Calculated properties

## B3Al2P3As2 (Imm2, no. 44)
PET-MAD-S 1.6 (machine-learned potential) results
lowest zone-centre optic mode frequency (negative when imaginary): 92.79 cm⁻¹

## NiCu (R-3m, no. 166), using the IrCu cell parameters
DFT-PBE results
Fermi-surface average of vF: 2.885 10⁵ m/s
largest on-site spin moment: 0.324 μ_B

## SnWO5 (Pm), -1.2% uniaxial strain along [100]
DFT-PBEsol results
a-axis length: 3.749 angstrom
unit-cell parameter b: 3.777 angstrom
lattice parameter c: 6.740 angstrom
mass per unit volume: 6.708 g cm⁻³
average nearest-neighbor distance ⟨dNN⟩: 1.899 angstrom
min. Sn–1NN distance: 1.958 angstrom

## CdHgZnTe3 (P3m1, no. 156), +0.8% uniaxial deformation along [11-20]
PBE+D3 results
calculated minimum direct band gap: 0.167 eV

## FePb2TaO6 (Fm-3m, no. 225), -3% strain along [001], no Poisson relaxation
DFT-PBE results
remark: not the ground state
magnetic moment: 0.49 μB/atom

## Li2TeO3 (Cc, no. 9)
DFT (LDA) results
remark: doubtful
harmonic average of the effective mass of holes over crystal directions: 2.117 mₑ

## CoPt3Ge2Si2 (Pm, no. 6)
DFT-PBEsol results
density of electronic states g(E) within roughly 0.2 eV on either side of the Fermi level: 0.292 states/eV per atom

## FePt2Ni9 (P4/mmm, no. 123), ε_biax = +2% in the (110) plane
DFT-PBE results
density of electronic states g(E) within roughly 0.4 eV on either side of the Fermi level: 1.238 states/eV per atom
near-EF spin polarization: -56.33 %
largest on-site spin moment: 2.847 μ_B

## TlSbO2 (P4mm, no. 99), ε_biax = -2.25% in the (001) plane
MACE-MPA-0+D3(BJ) (machine-learned potential) results
remark: doubtful: it relaxed to a cell whose proportions differ from the given one's by over 8%
strain energy per atom: 6.799 meV per atom
average in-plane stress (tensile positive): -2.256 GPa

## SiSe2 (Ibam, no. 72)
PBE+D3 results
volume: 28.5 Å3/atom
experiment: volume = 28.28 Å³/atom (diffraction)

## Ti4Al2CN (P-3m1, no. 164)
WC results
density of electronic states g(E) within roughly 0.2 eV on either side of the Fermi level: 0.448 states/eV per atom

## Ag3AsO3 (R3c, no. 161)
DFT-PBEsol results
electron effective mass: 1.21 mₑ

## BiRuO3 (R3c)
SevenNet-l3i5 (machine-learned potential) results
Hill-averaged shear modulus GH: 39.62 GPa
Hill-averaged Young's modulus: 108.5 GPa
C11: 235.3 GPa
C12: 165.5 GPa
C13: 113.0 GPa
C33: 124.8 GPa

## SnSi5 (Imm2, no. 44)
DFT-PBEsol results
lowest zone-centre optic mode frequency (negative when imaginary): 83.97 cm⁻¹

## YMn3Nb3Ge6 (P6mm)
optB86b-vdW results
magnetic moment: 0.45 μB/atom

## Mg2AuAg (Fm-3m, no. 225)
EAM (force field) results
volume: 19.4 Å3/atom

## PbZn2N2 (P-3m1)
DFT-PBE results
remark: without LO-TO splitting
highest Γ-point phonon frequency: 347 cm⁻¹

## CaTaO3 (I4/mcm, no. 140)
DFT-PBE results
formation enthalpy: -2.81 eV atom⁻¹

## Fe2Ni (C2/m, no. 12), ε_biax = +0.5% in the (001) plane
MACE-MPA-0 (machine-learned potential) results
strain energy per atom: 0.254 meV per atom
average in-plane stress (tensile positive): 0.691 GPa

## Ba3ZrTi2O9 (P4mm, no. 99)
SevenNet-l3i5 (machine-learned potential) results
volume: 14.0 Å3/atom

## hcp Rh (P63/mmc), at 1.5 GPa
rSCAN results
volume: 13.8 Å3/atom
experiment: Rh (Fm-3m) at ambient pressure: volume = 13.75 Å³/atom (diffraction)

## LiScTe4 (P21/c, no. 14), strained +0.75% in shear between [010] and [001]
MACE-MPA-0+D3(BJ) (machine-learned potential) results
strain energy per atom: 0.073 meV per atom
shearing stress (τ): 0.114 GPa

## Rh2O3(II)-type In2O3, ε_biax = +0.5% in the (001) plane
SCAN results
electron effective mass: 0.16 mₑ
experiment: unstrained In2O3 (cubic, Ia-3): electron mass = 0.3 m_e

## Ca2CrReO6 (Fm-3m, no. 225), using the Sr2CrReO6 cell parameters
DFT-PBE results
remark: doubtful
density of electronic states g(E) within roughly 0.2 eV on either side of the Fermi level: 0.245 states/eV per atom
near-EF spin polarization: -99.97 %
largest on-site spin moment: 2.031 μ_B